compound  symmetry  case  method  result  lab value
Al$_{2}$GaSb$_{3}$  P3m1  -  PBEsol  crystal density 4.671 g/cm3; average nearest-neighbor distance ⟨d$_{NN}$⟩ 2.656 Å; unit-cell parameter a 4.345 Å; unit-cell edge length c 10.63 Å; average of the 4 shortest interatomic distances from the Sb site 2.660 Å  -
Au$_{2}$InSb$_{2}$  I4/mmm  -  PBE  crystal density 9.363 g/cm3; average nearest-neighbor distance ⟨d$_{NN}$⟩ 2.977 Å; unit-cell parameter a 4.677 Å; unit-cell edge length c 12.20 Å; average of the 16 shortest interatomic distances from the In site 3.733 Å  -
MoCrC  I-4m2  -  PBEsol  crystal density 8.101 g/cm3; average nearest-neighbor distance ⟨d$_{NN}$⟩ 1.968 Å; unit-cell parameter a 4.123 Å; unit-cell edge length c 7.717 Å; average of the 3 shortest interatomic distances from the Cr site 2.018 Å  -
VSiC$_{2}$  R3m  -  PBE  crystal density 3.866 g/cm3; average nearest-neighbor distance ⟨d$_{NN}$⟩ 1.914 Å; unit-cell parameter a 3.106 Å; unit-cell edge length c 15.89 Å; average of the 4 shortest interatomic distances from the V site 1.966 Å  -
chalcopyrite MgSiAs$_{2}$  -  -  r²SCAN  crystal density 3.592 g/cm3; average nearest-neighbor distance ⟨d$_{NN}$⟩ 2.424 Å; unit-cell parameter a 5.912 Å; unit-cell edge length c 10.70 Å; average of the 4 shortest interatomic distances from the Si site 2.360 Å  a = 5.908, c = 10.6 Å
MgSrSi  P4/nmm  -  PBEsol  crystal density 3.077 g/cm3; average nearest-neighbor distance ⟨d$_{NN}$⟩ 2.953 Å; unit-cell parameter a 4.490 Å; unit-cell edge length c 7.496 Å; average of the 9 shortest interatomic distances from the Sr site 3.346 Å  -
Sn$_{3}$ZrBa$_{4}$O$_{12}$  Im-3m  -  PBE  crystal density 6.668 g/cm3; average nearest-neighbor distance ⟨d$_{NN}$⟩ 2.270 Å; unit-cell parameter a 8.397 Å; average of the 6 shortest interatomic distances from the Zr site 2.106 Å  -
TiMoCN  R3m  -  r²SCAN  crystal density 7.024 g/cm3; average nearest-neighbor distance ⟨d$_{NN}$⟩ 2.124 Å; unit-cell parameter a 3.035 Å; unit-cell edge length c 15.10 Å; average of the 6 shortest interatomic distances from the Mo site 2.187 Å  -
FePtSb  P-62m  -  PBE  crystal density 12.06 g/cm3; average nearest-neighbor distance ⟨d$_{NN}$⟩ 2.682 Å; unit-cell parameter a 7.656 Å; unit-cell edge length c 3.032 Å; average first-shell bond length around the Sb site 2.728 Å  -
MgSnO$_{2}$  Cmc2$_{1}$  at 1 GPa  rev-vdW-DF2  crystal density 5.355 g/cm3; average nearest-neighbor distance ⟨d$_{NN}$⟩ 2.088 Å; average of the 2 shortest interatomic distances from the Mg site 2.117 Å  -
AlB$_{2}$N$_{3}$  P-6m2  -  r2SCAN+D3(BJ)  crystal density 2.293 g/cm3; average nearest-neighbor distance ⟨d$_{NN}$⟩ 1.586 Å; unit-cell parameter a 2.706 Å; unit-cell edge length c 20.69 Å; average of the 3 shortest interatomic distances from the Al site 1.634 Å  -
NiIr$_{2}$Si$_{6}$  P-3m1  -  PBE  crystal density 7.538 g/cm3; average nearest-neighbor distance ⟨d$_{NN}$⟩ 2.419 Å; unit-cell parameter a 3.987 Å; unit-cell edge length c 9.786 Å; average of the 8 shortest interatomic distances from the Ir site 2.464 Å  -
Ag$_{2}$Sr  Fd-3m  -  PBE  crystal density 6.714 g/cm3; average nearest-neighbor distance ⟨d$_{NN}$⟩ 3.154 Å; unit-cell parameter a 8.435 Å; average of the 16 shortest interatomic distances from the Sr site 3.536 Å  -
TaHfIn$_{2}$Si$_{2}$  P-3m1  -  PBE  crystal density 9.570 g/cm3; average nearest-neighbor distance ⟨d$_{NN}$⟩ 2.742 Å; unit-cell parameter a 4.796 Å; unit-cell edge length c 5.621 Å; average of the 14 shortest interatomic distances from the Ta site 3.044 Å  -
L12 GaPt$_{3}$  -  -  PBEsol  crystal density 18.52 g/cm3; average nearest-neighbor distance ⟨d$_{NN}$⟩ 2.748 Å; unit-cell parameter a 3.887 Å; average of the 12 shortest interatomic distances from the Ga site 2.748 Å  a = 3.892 Å (γ', AuCu3 type)
delta′-NbN  P6$_{3}$/mmc  -  PBEsol  crystal density 8.367 g/cm3; average nearest-neighbor distance ⟨d$_{NN}$⟩ 2.219 Å; unit-cell parameter a 2.903 Å; unit-cell edge length c 5.816 Å; average of the 6 shortest interatomic distances from the Nb site 2.219 Å  a = 2.967, c = 5.538 Å (B8_1); NbN (δ, cubic, B1 (rock-salt), Fm-3m): density 8.47 g/cm³ (calculated from X-ray lattice constants)
CuPbAs  P42/mmc  -  PBEsol  crystal density 7.420 g/cm3; average nearest-neighbor distance ⟨d$_{NN}$⟩ 2.481 Å; unit-cell parameter a 4.491 Å; unit-cell edge length c 7.673 Å; average of the 2 shortest interatomic distances from the Cu site 2.245 Å  -
Au$_{2}$Ba$_{3}$O$_{6}$  I4/mmm  -  PBEsol  crystal density 8.233 g/cm3; average nearest-neighbor distance ⟨d$_{NN}$⟩ 2.245 Å; unit-cell parameter a 4.079 Å; average of the 5 shortest interatomic distances from the Au site 2.111 Å  -
CoNi3Si8  Pm-3m  +0.75% biaxial strain in the (001) plane  PBEsol  crystal density 4.934 g/cm3; average nearest-neighbor distance ⟨d$_{NN}$⟩ 2.313 Å; shortest bond length from Ni to its first coordination sphere 2.330 Å; d$_{max}$ from Ni to its first coordination shell 2.332 Å; perpendicular strain ε$_{⊥}$ along the (001) normal -0.782 %  -
Hf$_{2}$NbZrSi$_{4}$  Pmmm  -  PBEsol  crystal density 8.116 g/cm3; average nearest-neighbor distance ⟨d$_{NN}$⟩ 2.668 Å; unit-cell parameter a 3.778 Å; length of lattice vector b 4.652 Å; unit-cell edge length c 7.606 Å; average of the 12 shortest interatomic distances from the Hf site 2.894 Å  -
MgCu2-type V$_{2}$Zr  -  -0.5% biaxial strain in the (110) plane  PBEsol  crystal density 6.732 g/cm3; average nearest-neighbor distance ⟨d$_{NN}$⟩ 2.701 Å; shortest bond length from V to its first coordination sphere 2.552 Å; d$_{max}$ from V to its first coordination shell 2.586 Å; perpendicular strain ε$_{⊥}$ along the (110) normal 0.833 %  unstrained V2Zr (Fd-3m): density 6.4 g/cm³
WMoS4  Pmma  -  rev-vdW-DF2  crystal density 6.288 g/cm3; average nearest-neighbor distance ⟨d$_{NN}$⟩ 2.412 Å; unit-cell parameter a 12.38 Å; length of lattice vector b 3.170 Å; unit-cell edge length c 5.492 Å; average of the 3 shortest interatomic distances from the S site 2.413 Å  -
T′-CuO$_{4}$Sm$_{2}$  -  -  PBEsol  crystal density 8.085 g/cm3; average nearest-neighbor distance ⟨d$_{NN}$⟩ 2.134 Å; unit-cell parameter a 3.869 Å; unit-cell edge length c 11.75 Å; average of the 8 shortest interatomic distances from the Sm site 2.438 Å  a = 3.909 Å (T', single crystal)
SnFeRh$_{2}$  Fm-3m  -  PBEsol  crystal density 10.76 g/cm3; average nearest-neighbor distance ⟨d$_{NN}$⟩ 2.672 Å; unit-cell parameter a 6.170 Å; average of the 8 shortest interatomic distances from the Rh site 2.672 Å  -
TiZnBr$_{6}$  R-3  -  PBEsol  crystal density 4.863 g/cm3; average nearest-neighbor distance ⟨d$_{NN}$⟩ 2.512 Å; unit-cell parameter a 6.370 Å; unit-cell edge length c 17.27 Å; average of the 2 shortest interatomic distances from the Br site 2.549 Å  -
TaSbS5  I4mm  -  r²SCAN  crystal density 3.202 g/cm3; average nearest-neighbor distance ⟨d$_{NN}$⟩ 2.359 Å; unit-cell parameter a 6.131 Å; unit-cell edge length c 12.78 Å; average of the 2 shortest interatomic distances from the S site 2.582 Å  -
CaF$_{2}$  P4$_{2}$/mnm  -  PBE  crystal density 2.639 g/cm3; average nearest-neighbor distance ⟨d$_{NN}$⟩ 2.274 Å; unit-cell parameter a 5.236 Å; unit-cell edge length c 3.584 Å; average of the 6 shortest interatomic distances from the Ca site 2.286 Å  CaF2 (Fm-3m): density 3.18 g/cm³ (natural)
3R-MoSSe  R3m  -  PBE+D3(BJ)  crystal density 6.253 g/cm3; average nearest-neighbor distance ⟨d$_{NN}$⟩ 2.444 Å; unit-cell parameter a 3.216 Å; unit-cell edge length c 18.41 Å; average of the 6 shortest interatomic distances from the Mo site 2.464 Å  -
MoVN$_{2}$  P-3m1  -  PBE  crystal density 7.725 g/cm3; average nearest-neighbor distance ⟨d$_{NN}$⟩ 2.101 Å; unit-cell parameter a 2.812 Å; unit-cell edge length c 5.490 Å; average of the 6 shortest interatomic distances from the V site 2.075 Å  -
LiBa6Sc  P-6m2  -  PBE  crystal density 3.555 g/cm3; average nearest-neighbor distance ⟨d$_{NN}$⟩ 4.073 Å; unit-cell parameter a 8.361 Å; unit-cell edge length c 6.758 Å; average of the 12 shortest interatomic distances from the Li site 4.151 Å  -
AlCoMnTa  F-43m  +0.75% uniaxial strain along [110]  PBE  crystal density 10.11 g/cm3; average nearest-neighbor distance ⟨d$_{NN}$⟩ 2.571 Å; shortest bond length from Co to its first coordination sphere 2.570 Å; d$_{max}$ from Co to its first coordination shell 2.589 Å; mean transverse strain ε$_{trans}$ -0.186 %  -
ZrGeO$_{4}$  I-4m2  -  LDA  crystal density 5.186 g/cm3; average nearest-neighbor distance ⟨d$_{NN}$⟩ 1.915 Å; unit-cell parameter a 3.787 Å; unit-cell edge length c 10.18 Å; average of the 6 shortest interatomic distances from the Zr site 2.060 Å  -